Simulation summary

* KCo$_2$In$_9$ (P6/mmm), at 0.5 GPa: PBE lattice constant a 8.844 Å, lattice constant c 4.271 Å, density 6.831 g/cm³, mean distance to the nearest neighbour 2.813 Å, shortest distance from In to its first shell of neighbours 2.553 Å, longest distance from In to its first shell of neighbours 3.282 Å [measured: KCo2In9 (P6/mmm) at ambient pressure: a = 8.791, c = 4.236 Å (293 K, diffraction)]
* HfZr2SiSe8 (R3m), at 4 GPa: PBEsol volume 20.0 Å³/atom
* Ga$_2$Al$_2$AsSb$_3$ (R3m), -2.25% strain applied along the [0001] axis: LDA (remark: doubtful: the gap is so narrow that the bands may be inverted) electron effective mass 0.10 m_e
* In$_2$TeSe (R3m): LDA (remark: without LO-TO splitting) highest zone-center phonon 220 cm-1
* Cu (Fm-3m): PBEsol volume 11.5 Å³/atom [measured: volume = 11.50 Å³/atom (diffraction)]
* Pb$_2$SeTe (P3m1): TASK calculated band gap 1.80 eV [measured: PbSe0.5Te0.5 (alloy, Fm-3m): band gap = 0.3 eV (300 K, optical gap)]
* Mo3ReS8 (P-6m2): PBE+D3(BJ) density of states within about 0.4 eV of the Fermi level 0.256 states/eV per atom, spin polarisation near the Fermi level 7.97 %, largest spin moment on one atom 0.180 μB
* CoSb$_6$Te$_2$ (P$\bar{6}$2m), at 1 GPa: PBE density of states at the Fermi level 0.636 states/eV per atom